Experiment gives CdCr2Se4 (Fd-3m) a band gap of 1.16 eV (20 K). When CdCr$_2$Se$_4$ spinel is calculated with DFT (r2SCAN), the calculated E$_g$ is 0.90 eV.
We ran B3LYP on BaCuGd$_2$O$_5$ (#62) and found that its formation energy per atom is -2.89 eV per atom.
In the lab, ZnSe (F-43m) shows a refractive index of 2.4 (infrared). When zinc-blende ZnSe (F-43m) is calculated with hybrid DFT (HSE06) (remark: of the electrons alone, at long wavelengths), the n is 2.46 and the linear birefringence is 0.000.
Experiment gives BO4P (I-4) a volume of 10.38 Å³/atom (diffraction). We ran LAK on cristobalite-like BO$_4$P and found that its V/N is 10.4 A^3/atom.
When Ni2Mo3O8 (P63mc) is calculated with r2SCAN+U, the V/N is 10.9 A^3/atom.
When GeO4Zn2 (R-3) is measured, the band gap is 4.9 eV (300 K). We ran r2SCAN with spin-orbit coupling on willemite-type GeO$_4$Zn$_2$ (geometry optimized with r2SCAN) and found that its calculated E$_g$^dir is 2.73 eV.
Experimentally, Ni5Pr (P6/mmm) has a = 4.95, c = 3.97 Å (Zn5Ca type). We ran DFT (LDA) on Ni$_5$Pr (#191) and found that its unit cell dimension a is 4.858 Å and its lattice parameter c is 3.853 Å.
Experimentally, KS4SiYb (P21) has a = 6.316, b = 6.557, c = 8.571 Å (single crystal, 298 K, single-crystal X-ray diffraction, on the paper's own axes). We ran r2SCAN0 on KS$_4$SiYb (#4) and found that its unit cell dimension a is 6.340 Å, its b lattice parameter is 6.569 Å, its lattice parameter c is 8.551 Å and its unit cell parameter beta is 107.37 deg.
We ran PBE0 on P2Se5 (P21/c) and found that its formation energy per atom is -0.05 eV per atom.
In experiments on MnAl2O4 (Fd-3m), the C44 is 124.9 GPa (single crystal, Brillouin scattering). When MnAl2O4 spinel (Fd-3m) is calculated with PBE0, the elastic constant C$_{33}$ is 276 GPa, the elastic constant C$_{44}$ is 114 GPa and the elastic constant C$_{66}$ is 114 GPa.
As measured, Ni2Si (Pnma) has a bulk modulus of 147 GPa (Pbnm, third-order Birch-Murnaghan fit to 75 GPa, X-ray diffraction). We ran DFT (r2SCAN) on Ni$_2$Si (#62) and found that its B$_0$ is 214 GPa.
When Na2O4W (Fd-3m) is measured, the volume is 13.59 Å³/atom (298 K, diffraction). When spinel Na$_2$O$_4$W is calculated with hybrid DFT (HSE06), the V/N is 13.7 A^3/atom.
When Ni$_3$Sn$_4$ (#12) is calculated with r2SCAN+rVV10, the atomization energy per atom is 4.30 eV per atom.
Experiment gives WC (P-6m2) a formation enthalpy of -41 kJ/mol (simple hexagonal metal sublattice, 298 K). When hexagonal WC (P-6m2) is calculated with revPBE, the formation energy per atom is -0.11 eV per atom.
We ran BLYP on Ge$_2$MnNa$_2$Se$_6$ (#140) and found that its formation energy per atom is -0.61 eV per atom.
When NaO3Os (Pnma) is measured, the band gap is 0.1 eV (extrapolated to 0 K, by optical conductivity). We ran r2SCANh on orthorhombic perovskite NaO$_3$Os and found that its calculated E$_g$^dir is 1.54 eV.
As measured, CrO2Pd (R-3m) has a = 2.923, c = 18.093 Å (delafossite, 300 K, hexagonal setting, synchrotron X-ray powder diffraction). We ran DFT-PBEsol on CrO$_2$Pd delafossite and found that its unit cell dimension a is 2.858 Å and its lattice parameter c is 18.229 Å.
We ran r2SCAN0 on BiP$_2$S$_7$Tl$_2$ (#15) and found that its formation energy per atom is -0.49 eV per atom.
When pyrite-type MnTe2 (Pa-3) is calculated with HSEsol (remark: in its own antiferromagnetic order), the magnetic moment per atom is 0.00 μ_B/atom.
Experiment gives Fe2Nb (P63/mmc) a = 4.834 Å (MgZn2 type). We ran vdW-DF-cx on C14 Laves phase Fe$_2$Nb and found that its unit cell dimension a is 4.713 Å and its lattice parameter c is 7.766 Å.
We ran rVV10 on Cd2EuP2 (P-3m1) and found that its formation energy per atom is -0.62 eV per atom.
In experiments on AuCu3 (Pm-3m), the bulk modulus is 152 GPa. When L12 AuCu$_3$ is calculated with BEEF-vdW, the B$_0$ is 123 GPa.
Measurements on Ba2GaTe5Y (Cmc21) find a = 4.441, b = 20.035, c = 14.053 Å (153 K, diffraction, on the paper's own axes). We ran rev-vdW-DF2 on Ba$_2$GaTe$_5$Y (#36) and found that its unit cell dimension a is 4.481 Å, its b lattice parameter is 20.131 Å and its lattice parameter c is 14.024 Å.
In the lab, Ag2GeS3 (Cmc21) shows a band gap of 2.04 eV (powder, UV-vis diffuse reflectance). We ran hybrid DFT (HSE06) on Ag$_2$GeS$_3$ (#36) (geometry optimized with r2SCAN) and found that its calculated E$_g$ is 1.65 eV.
As measured, Gd (P63/mmc) has an ordered moment of 6.44 μB (single crystal, for Gd, local 4f moment by spin density integration, below saturation at unstated measurement temperature, excludes conduction electron polarization, polarized neutron diffraction). When hcp Gd (#194) is calculated with BLYP, the spin moment per Gd atom is 7.19 μB.
Experiment gives ZrFe2 (Fd-3m) a volume of 14.83 Å³/atom (diffraction). When C15 ZrFe2 (Fd-3m) is calculated with r2SCANh, the V/N is 15.4 A^3/atom.
Measurements on Cs3Bi2Br9 (P-3m1) find a band gap of 2.59 eV (undoped). When Cs3Bi2Br9 (P-3m1) (on the r2SCAN+rVV10 structure) is calculated with hybrid DFT (HSE06), the calculated E$_g$^dir is 3.15 eV.
When BiO4V (C2/c) is measured, the bulk modulus is 150 GPa. When dreyerite (BiO$_4$V) is calculated with r2SCAN0, Reuss's bound, as under hydrostatic pressure, the B$_0$ is 128 GPa.
We ran G₀W₀@PBE on cubic CaCl$_3$Cs (geometry optimized at the r²SCAN+rVV10 level) and found that its calculated E$_g$^dir is 8.38 eV.
In experiments on Bi2Se3 (R-3m), a = 4.134, c = 28.68 Å (rhombohedral layered, single crystal, hexagonal setting, X-ray diffraction). We ran r2SCAN+rVV10 on rhombohedral Bi$_2$Se$_3$ (#166) and found that its unit cell dimension a is 4.144 Å and its lattice parameter c is 29.347 Å.
We ran r2SCAN+rVV10 on Fe$_2$Mo$_3$O$_8$ (#186) and found that its atomization energy per atom is 5.83 eV per atom.
When B$_6$Pr (#221) is calculated with optB86b-vdW, the formation energy per atom is -0.50 eV per atom.